First-principles data

Formula	Symmetry	Method	Energy of formation [eV/atom]	lab value
Tl3TaS4	I-43m	r2SCAN, corrected for spin-orbit coupling	-0.8	-
orthoferrite SmFeO₃	Pnma	PBE+D3	-2.4	formation enthalpy -2.834 eV/atom (compiled experimental thermochemistry)
natrotantite (Na₂O₁₁Ta₄)	-	vdW-DF3-opt2	-2.9	-
Ca2Mg5Si8O22(OH)2	C2/m	HSE06+D3	-2.9	formation enthalpy -12360 kJ/mol (298 K)
niobium tin carbide MAX phase	-	r2SCAN+D4	-0.5	-
cubic thallic oxide	-	HSE06, corrected for spin-orbit coupling	-0.5	formation enthalpy -394.6 kJ/mol (Mn2O3 type (D5_3), 298 K)
SZO (SrZrO₃)	Pnma	BLYP	-3.5	formation enthalpy -1768 kJ/mol, or -3.664 eV/atom (orthorhombic perovskite, powder, 298.15 K, emf third-law analysis combined with binary oxide data)
δ′-Al₃Li	Pm-3m	DFT-PBEsol	-0.1	-
orthorhombic IrV	-	BEEF-vdW	-0.5	-
Ru₃Sn₇	Im-3m	DFT-r2SCAN	-0.2	-
PbO-type iron(II) telluride	-	PBE0	-0.4	-
CdS₄Sc₂	Fd-3m	optB88-vdW	-1.7	-